TASK predicts that orthorhombic LiTlInNbTe4 (space group I222) has a conduction-band effective mass of 0.81 m_0.

DFT-HSE06 gives tetragonal Hf2TaIr (space group P4/mmm) a theoretical bandgap energy of 0.0 eV.

DFT-r2SCAN gives orthorhombic LaYCo (space group Immm) a wavenumber of the lowest-lying optical phonon at the Brillouin zone centre (negative if imaginary) of 54.82 cm-1.

HSE06+BSE gives rhombohedral NaAg2ScCl6 (space group R-3) a binding energy Eb of the lowest-energy direct exciton of 0.991 eV, an energy of the lowest optically active exciton of 3.766 eV and a n(589 nm) with excitonic effects of 2.053.

DFT-r2SCAN gives orthorhombic WSi3C4 (space group Amm2) (biaxial ε∥ = -4.5%, (001) plane) a wavenumber of the lowest-lying optical phonon at the Brillouin zone centre (negative if imaginary) of 136.2 cm-1.

DFT-HSE06 gives tetragonal B2AsBi (space group P-4m2) (keeping the B2AsSb lattice) a theoretical lowest direct band-gap energy E_dir of 1.310 eV.

OFR2 gives orthorhombic Hf3CO2 (space group Immm) a volume per atom of 12 Å3/atom.

DFT-PBEsol predicts that tetragonal CsRbLi2Te2 (space group P4mm) has a volume per atom of 33 Å3/atom.

As measured, unstrained ScN (Fm-3m) has a band gap of 0.9 eV. DFT-HSE06 gives rock-salt scandium nitride (uniaxial [111] strain of +4.5%, laterally clamped) a theoretical bandgap energy of 0.9 eV.

DFT-r2SCAN gives tetragonal TaNbZn (space group P4/nmm) an electronic DOS in a window of about ±0.2 eV centered on the Fermi energy of 0.923 states/eV per atom, an isotropically averaged Drude plasma energy of 4.452 eV, a bare in-plane plasma frequency ωp,ab of 4.940 eV, a ħω_p,c of 3.265 eV, an orientation-averaged ρλ product of 10.29 10⁻¹⁶ Ω m² and a ρλ figure of merit for basal-plane transport of 8.547 10⁻¹⁶ Ω m².

MACE-MPA-0 (machine-learned potential) predicts that Cu3Ni4Ge2 (space group P-3m1) has an elastic modulus C44 of 36.73 GPa, a Poisson's ratio from the Hill-averaged bulk and shear moduli of 0.409, a polycrystalline longitudinal elastic wave velocity vl of 4.787 km/s, a vt (polycrystal) of 1.877 km/s and a ΘD (elastic) of 277.9 K.

DFT-PBEsol gives trigonal GaAl5PAs5 (space group P3m1) (biaxial ε∥ = -1.2%, (0001) plane) a volume per atom of 22 Å3/atom.

rVV10 gives monoclinic W2O2Cl5F (space group C2/m) an electronic DOS in a window of about ±0.4 eV centered on the Fermi energy of 0.621 states/eV per atom, a Voigt–Reuss–Hill shear modulus of 23.23 GPa, an isotropic Young's modulus in the Voigt–Reuss–Hill (VRH) scheme of 57.00 GPa, a highest phonon frequency at q = 0 for the cell used in the calculation of 782.8 cm-1 and a Poisson's ratio from the Hill-averaged bulk and shear moduli of 0.227.

DFT-PBEsol gives Cd5Hg2S6Se (space group Imm2) (+2% uniaxial strain along [100], other dimensions held) a wavenumber of the lowest-lying optical phonon at the Brillouin zone centre (negative if imaginary) of 22.98 cm-1.

Experiment gives PtIn2 (Fm-3m) a volume of 21.48 Å³/atom (diffraction). DFT-r2SCAN gives cubic PtIn2 (space group Fm-3m) a volume per atom of 22 Å3/atom.

SevenNet-l3i5+D3(BJ) (machine-learned potential) predicts that monoclinic LaSeO3Cl (space group P2_1/m) has a formation energy from the elements of -2.1 eV/atom.

DFT-PBEsol gives hexagonal CaBi (space group P6_3/mmc) (biaxial ε∥ = -0.8%, (0001) plane) (remark: doubtful) a ΔE vs. the undeformed cell of 1.121 meV per atom.

r2SCAN+D3(BJ) predicts that Y2In2Se5S (space group Cm) has a hole effective mass (harmonic mean over directions) of 0.516 m_0, a highest phonon frequency at q = 0 for the cell used in the calculation of 284.4 cm-1 and a mixing energy relative to YInSe3 and YInS3 in the P3m1 structure of 23.96 meV per atom.

DFT (LDA) gives cubic CeAu2In (space group Fm-3m) (remark: doubtful: the average over energy may be far from the value at the Fermi level itself, and can even change the other way) an electronic DOS in a window of about ±0.2 eV centered on the Fermi energy of 1.647 states/eV per atom.

optB86b-vdW predicts that monoclinic Au6In (space group C2/m) has an electronic DOS in a window of about ±0.4 eV centered on the Fermi energy of 0.295 states/eV per atom.

GAM predicts that orthorhombic Sc2GaAl3 (space group Pmm2) has a volume per atom of 17 Å3/atom.

DFT-HSE06 predicts that tetragonal Na2MgGeSe4 (space group I-4) (1 GPa) has a volume per atom of 27 Å3/atom.

HSE12s predicts that tetragonal SrCa2Al (space group P4/mmm) (remark: without LO-TO splitting) has a highest Γ-point phonon frequency of 200 cm-1.

DFT-PBEsol gives hexagonal dipotassium diselenide (space group P6_3/mmc) (keeping the KTe lattice) (remark: without LO-TO splitting) a highest Γ-point phonon frequency of 250 cm-1.

DFT-HSE06 gives orthorhombic InGeGaSe3 (space group Fmm2) a volume per atom of 23 Å3/atom.

DFT-PBEsol gives hexagonal GaBr2I (space group P6_3/mmc) (biaxial ε∥ = -1.5%, (11-20) plane) (remark: doubtful) a one-third of the trace of the high-frequency dielectric tensor of 5.339 and an orientationally averaged refractive index in the long-wavelength limit of 2.311.

DFT-PBEsol predicts that orthorhombic BaCa2F6 (space group Immm) (remark: without LO-TO splitting) has a highest Γ-point phonon frequency of 365 cm-1.

Experimentally, unstrained W (Pm-3n) has a volume of 16.42 Å³/atom (diffraction). EAM (force field) predicts that cubic tungsten (space group Pm-3n) (biaxial ε∥ = -1.2%, (110) plane) has a volume per atom of 15 Å3/atom.

DFT (LDA) gives rhombohedral scandium(III) telluride (space group R-3c) a Voigt–Reuss–Hill shear modulus of 26.34 GPa, an isotropic Young's modulus in the Voigt–Reuss–Hill (VRH) scheme of 68.25 GPa, an elastic modulus C11 of 81.20 GPa, an elastic modulus C12 of 35.24 GPa, an elastic modulus C13 of 44.66 GPa and an elastic modulus C33 of 92.92 GPa.

WC predicts that orthorhombic MgPb2Sn2S5 (space group Imm2) (remark: doubtful: it includes the strain energy of another functional's geometry) has a formation energy from the elements of -0.7 eV/atom.

optB88-vdW gives orthorhombic HfSc2Mn3Ge3 (space group Amm2) an electronic DOS in a window of about ±0.4 eV centered on the Fermi energy of 0.835 states/eV per atom, an electron spin polarization in an energy window around EF of -18.84 % and a max. atomic spin moment ms of 2.636 Bohr magnetons.

DFT-r2SCAN gives CsKH2I4 (space group I422) a wavenumber of the lowest-lying optical phonon at the Brillouin zone centre (negative if imaginary) of 18.85 cm-1.